r2SCAN+rVV10 gives TiO(OH)2 [Imm2] a calculated direct band gap of 2.75 eV.
HSE06 gives RbZn4As3 [P4/mmm] a calculated direct band gap of 0.72 eV. In experiments on it, the band gap is 0.58 eV (polycrystal, Arrhenius fit of intrinsic resistivity above 595 K).
HSE06 gives α-NaN3 a calculated direct band gap of 5.80 eV.
HSE06 gives Ba2ScHO3 [I4mm] a calculated direct band gap of 5.12 eV.
HSE06 predicts that TlPd2Se3 [R-3m] has a calculated direct band gap of 1.01 eV.
HSE06 gives K2Mn2SbP [P4mm] a calculated direct band gap of 1.47 eV.
HSE06 predicts that LiBeAs [Pnma] has a calculated direct band gap of 2.29 eV, a ρ of 3.66 g/cc and a decomposition energy ΔEd (compound minus competing phases) of 19 meV atom⁻¹. In the lab, LiBeAs (ZrSiS type, P4/nmm) shows a density of 3.41 g/cm³ (single crystal).
HSE06 predicts that demicheleite-(I) (BiSI) has a calculated direct band gap of 2.54 eV. As measured, it has a smallest direct gap of 1.63 eV (room-temperature photoluminescence peak).
r2SCAN predicts that CaLaH5 [I4_1md] has a calculated direct band gap of 1.31 eV.
HSE06 predicts that Bi2MoO6 [Aea2] has a calculated direct band gap of 3.21 eV and a calculated band-gap energy (incl. SOC) of 3.18 eV. In experiments on Bi2MoO6 (Pca21), the optical gap is 2.77 eV (indirect-gap Tauc analysis, UV-Vis DRS Tauc plot).
HSE06 predicts that SbTeBr [Pnma] has a calculated direct band gap of 1.59 eV.
HSE06 gives β-ZrNI a calculated direct band gap of 2.74 eV.
HSE06 predicts that AgMgAuO4 [Imma] has a calculated direct band gap of 2.55 eV.
HSE06 gives Ge2Te3I4 [R-3m] a calculated direct band gap of 1.30 eV.
HSE06 gives Sr3NbAs3O [Pnma] a calculated direct band gap of 1.81 eV.
HSE06 gives Cs2SrHgSb2 [Pmc21] a calculated direct band gap of 0.65 eV.